We ran PBEsol on substitutional Si on the Al site (Si_Al) in Sc₂InAlO₆ (space group R3, rhombohedral) (1/4 substitution) and found that its substitution energy is 2.68 eV.
When SnSiGe₂ (space group Cm, monoclinic) is calculated with GFN1-xTB (tight binding), the volume is 25.2 Å³ per atom.
In the lab, undoped K2As2SnS6 (P-3) shows a band gap of 1.89 eV (powder, diffuse reflectance). We ran PBE on a neutral missing K atom (v_K) in K₂As₂SnS₆ (space group P-3, trigonal) (33-atom host supercell) and found that its theoretical widest gap near the Fermi level is 1.088 eV and its theoretical gap between filled and empty levels is 0.000 eV.
When a (0 0 1)-oriented surface of Ti₂N (space group I4₁/amd, tetragonal) (8.7 Å thin film) is calculated with RPBE, the theoretical band gap is 0.00 eV.
We ran LDA+U on a nanosheet of beta-H₂NiO₂ (N = 2 layers) and found that its net magnetic moment is 0.40 μB per atom.
We ran PBEsol+D3(BJ) on a (0001)-oriented surface of LiZn₃ (space group P6₃/mmc, hexagonal) (6.4 Å thin film) and found that its work function is 4.25 eV.
When a neutral Se antisite on the S site (Se_S) (site 2 of 3) in Cd₃ZnS₃Se (space group P3m1, trigonal) (32-atom host supercell) is calculated with PBE, the theoretical widest gap near the Fermi level is 1.053 eV and the theoretical gap between filled and empty levels is 1.053 eV.
We ran PET-OMat-S (machine-learned potential) on Sr₂PdZnSi₆ (space group Cm, monoclinic) and found that its volume is 19.2 Å³ per atom.
When substitutional Si on the Ga site (Si_Ga) (site 3 of 3) in Ga₃AlAs₂Bi₂ (space group Pm, monoclinic) (with 16.7% silicon) is calculated with PBE, the lattice constant a is 7.487 Å, the lattice constant b is 4.330 Å, the lattice constant c is 7.450 Å, the mean distance from the doped site to its 4 nearest neighbours is 2.629 Å and the change in volume per atom is 0.325 %.
We ran PBEsol on a (1 0 0)-oriented surface of Co₆Pd (space group C2/m, monoclinic) (3.9 Å thin film) and found that its density of states within about 0.2 eV of the Fermi level is 1.325 states/eV per atom, its spin polarisation near the Fermi level is -79.56 % and its largest spin moment on one atom is 1.986 μB.
When a thin (0001)-oriented layer of Ni₂In₃ (thickness ≈ 11 Å, Ag substituted for the outermost In) is calculated with PBEsol, the density of states within about 0.2 eV of the Fermi level is 0.573 states/eV per atom.
When Y₂Sc₃N₅ (space group I4/mmm, tetragonal) is calculated with PW91 (remark: doubtful: it includes the strain energy of another functional's geometry), the formation energy is -2.07 eV per atom.
In experiments on SiO2 (amorphous), the electron mass is 0.5 m_e (film, tunnelling effective mass, thermally grown thin oxide, Fowler-Nordheim tunnelling). When seifertite (SiO₂) (space group Pbcn, orthorhombic) is calculated with r²SCAN, the mean electron effective mass is 0.41 electron masses.
When HfSnO₄ (space group P2₁/c, monoclinic) is calculated with PBEsol, the lattice constant a is 5.788 Å, the lattice constant b is 4.797 Å, the lattice constant c is 5.770 Å, the density is 8.085 g/cm³, the mean distance to the nearest neighbour is 2.068 Å and the β of the conventional cell is 112.2 °.
When BiSb₃Se₂Te₃S (space group Cm, monoclinic) is calculated with PET-OMAD-S+D3(BJ) (machine-learned potential), the shear modulus (Hill average) is 20.78 GPa, the Young's modulus (Hill average) is 53.96 GPa, the highest zone-centre vibration of the computed cell is 183.1 cm⁻¹, the energy of mixing from BiSb3Se2Te4 and BiSb3Se2S4 in the Cm structure is 13.52 meV/atom and the Poisson's ratio (Hill average) is 0.299.
When a neutral Si vacancy (site 1 of 2) in GeSi5N8 (space group I-4) (28-atom cell, from the pure elements) is calculated with PBE+D3 (remark: doubtful: it includes the strain energy of another functional's geometry), the formation energy is 10.29 eV.
When a thin (100)-oriented layer of GeTe (with a thickness of about 12 Å) is calculated with PBEsol, the electron affinity is 3.80 eV.
When Pb substituting for Ta (site 1 of 2) in Hf2Ta3NbC6 (space group P2/m) (1 in 6) is calculated with r2SCAN+rVV10, the density of states within about 0.4 eV of the Fermi level is 0.257 states/eV per atom.
When NaZnH₃ (space group Pm-3m, cubic) is calculated with PBE, the density of states within about 0.4 eV of the Fermi level is 0.065 states/eV per atom, the shear modulus (Hill average) is 26.99 GPa, the Young's modulus (Hill average) is 68.68 GPa, the elastic constant C11 is 75.67 GPa, the elastic constant C12 is 37.61 GPa and the elastic constant C44 is 34.10 GPa.
We ran PBEsol on neutral O at an interstitial site (Oᵢ) in Si₃C (space group P3m1, trigonal) (Si-rich environment, 36 atoms per supercell) (remark: doubtful) and found that its formation energy is -2.95 eV.
When the (100) surface of Sr2TiSnO6 (space group I4/m) (8.4 Å film) is calculated with PBEsol, the mean distance to the nearest neighbour is 2.039 Å, the distance between the film's outermost nuclei is 7.805 Å and the shortest distance between two atoms is 1.756 Å.
In experiments on HfN (Fm-3m), a = 4.525 Å. When rock-salt HfN (space group Fm-3m, cubic) is calculated with r²SCAN, the lattice constant a is 4.525 Å.
We ran SevenNet-0 (machine-learned potential) on a (1 1 0)-oriented surface of RuTi (space group Pm-3m, cubic) (10.7 Å thin film) and found that its surface energy is 1.66 J/m².
We ran PBEsol on a neutral missing Mo atom (v_Mo) in CsAlMo₂O₈ (space group P-3m1, trigonal) (36-atom host supercell) and found that its theoretical widest gap near the Fermi level is 1.255 eV and its theoretical gap between filled and empty levels is 1.255 eV.